C10H11NO2 (P-1): theory against experiment

Volume: calculated: r²SCAN+rVV10 8.53 Å³/atom | lab: 9.07 Å³/atom (120 K, diffraction)